Simulation summary

GaBPSb (space group P3m1), +2% biaxial strain in the (0001) plane / DFT-PBEsol / electron effective mass m*: 0.27 mₑ
ordered Sc0.5Ga0.5N (space group R-3m) / TASK / electron effective mass m*: 0.51 mₑ
rock-salt NaF (space group Fm-3m), -1% uniaxial strain along [110] / PBE+D3 / electron effective mass m*: 0.56 mₑ
LiF (space group Fm-3m), +1% uniaxial strain along [001] / DFT-PBEsol (remark: doubtful) / electron effective mass m*: 0.88 mₑ
TlYS2 (space group R-3m) / rVV10 / electron effective mass m*: 1.06 mₑ
cristobalite-type BPO4 (space group I-4), +1% biaxial strain in the (100) plane / GLLB-SC / electron effective mass m*: 0.60 mₑ
ZnTe (space group F-43m) / DFT-PBE / electron effective mass m*: 0.08 mₑ [experiment: electron mass = 0.13 m_e]
3C-SiC (space group F-43m), (110) biaxial strain, ε = +4.5% / GLLB-SC / electron effective mass m*: 0.31 mₑ [experiment: unstrained SiC (zincblende, F-43m): electron mass = 0.31 m_e]
zinc-blende CdS (space group F-43m) / DFT-PBEsol / electron effective mass m*: 0.11 mₑ [experiment: CdS (wurtzite, P63mc): electron mass = 0.21 m_e (300 K)]
LiBaBi (space group P6_3/mmc) / DFT (LDA) / electron effective mass m*: 0.30 mₑ
KH (space group Fm-3m) / r²SCAN+D3(BJ) / electron effective mass m*: 0.52 mₑ
hexagonal Li3P (space group P63/mmc), +1.5% biaxial strain in the (11-20) plane, other dimensions held / DFT-r2SCAN / electron effective mass m*: 0.31 mₑ